Simulation summary

body-centered cubic Rb, biaxially strained by +0.8% in the (111) plane
functional: MACE-MPA-0 (machine-learned potential)
E_strained − E_unstrained: 0.299 meV/atom
mean biaxial stress (tension positive): 0.069 GPa

BeZnS2 (P-4m2)
functional: MACE-MPA-0 (machine-learned potential)
atomic volume: 17.2 Å3/atom

HfVMoC2 (R3m, rhombohedral)
functional: PET-OMat-S (machine-learned potential)
atomic volume: 12.1 Å3/atom

ordered ZnS0.5Te0.5 (R3m, rhombohedral), ε = -1.5% along [0001], all other strain components zero
functional: HSE06@PBE
theoretical minimum direct band gap: 1.179 eV

BaAgBi (P63/mmc, hexagonal)
functional: PET-OMAD-S (machine-learned potential)
remark: without LO-TO splitting
highest-frequency Γ mode without LO–TO splitting: 129 cm-1

lonsdaleite Si, at p = 8 GPa
functional: PBE
theoretical band gap Eg: 0.28 eV
experiment: Si (4-layer polytype, P63/mmc) at ambient pressure: band gap = 1.2 eV (optical transmission)

Rb2Sb2Al2O7 (P-3m1, trigonal)
functional: PBEsol
remark: without LO-TO splitting
highest-frequency Γ mode without LO–TO splitting: 995 cm-1

GeSiC2 (R3m), -1.2% biaxial strain in the (11-20) plane
functional: HSE06@PBE
theoretical band gap Eg: 0.99 eV

rutile SnO2 (P42/mnm), at 6 GPa
functional: GLLB-SC
theoretical band gap Eg: 3.41 eV
experiment: SnO2 (P42/mnm): band gap = 3.6 eV (n-type)

zinc-blende BP (F-43m, cubic), -1% axial strain in the [111] direction
functional: PET-OMAD-S (machine-learned potential)
atomic volume: 11.4 Å3/atom
experiment: unstrained BP (F-43m): volume = 11.77 Å³/atom (diffraction)

HfTaC (P3m1), on the lattice of HfMoC
functional: LDA
theoretical band gap Eg: 0.00 eV

cubic AlAs, at the lattice parameters of GaAs
functional: GW (G0W0 from PBE)
theoretical minimum direct band gap: 3.043 eV
experiment: unstrained AlAs (zinc blende, F-43m): smallest direct gap = 3.03 eV (300 K)